Formula & Space group & Case & observed & Method & Remark & Result \\
\hline
AuSn4 & - & (001) film, about 10 Å thick & - & optB88-vdW & - & density of states within about 0.2 eV of the Fermi level 0.456 states/eV per atom \\
CuInAlO4 & R3m & neutral O vacancy (next to 1 Cu and 3 In), 28-atom cell & - & BLYP & - & density of states within about 0.4 eV of the Fermi level 0.301 states/eV per atom; spin polarisation near the Fermi level -49.44 %; net spin moment of the cell 3.925 μB; largest spin moment on one atom 0.639 μB \\
La2BiO2 & I4/mmm & neutral O interstitial, 25-atom cell, from the pure elements & - & PBE+D3(BJ) & doubtful: it includes the strain energy of another functional's geometry & formation energy -2.31 eV \\
Hf3ZrO8 (hafnium zirconium oxide) & Amm2 & Nb atom occupying a Hf lattice site (Nb_{Hf}) (site 2 of 2), 1 in 6 & - & DFT-PBEsol & - & lattice constant a 3.562 Å; lattice constant b 7.123 Å; lattice constant c 10.22 Å; mean distance from the doped site to its 4 nearest neighbours 2.002 Å; change in volume per atom -0.519 % \\
zinc(II) selenide & - & (110) slab, 15.9 Å film & electron affinity = 4.12 eV ((110) face, photoemission ionisation energy minus band gap) & DFT-PBEsol & - & electron affinity 4.06 eV \\
MgCd2ZnO4 (magnesium cadmium zinc oxide) & Pm & neutral O vacancy (V_{O}) (next to 3 Cd and 1 Mg), 32-atom cell, from the pure elements & - & DFT-PBE & doubtful: it includes the strain energy of another functional's geometry & formation energy 2.39 eV \\
MgZn2O3 (magnesium zinc oxide) & Cm & neutral Mg vacancy (V_{Mg}) (site 2 of 2), 36-atom cell & - & DFT-PBEsol & - & mean outward shift of the defect site's first shell of neighbours 0.200 Å; largest shift of a host atom 0.224 Å \\
TiSiO4 & P321 & B substituting for Si, 1 in 6 & - & MACE-MPA-0 (machine-learned potential) & - & substitution energy 3.66 eV \\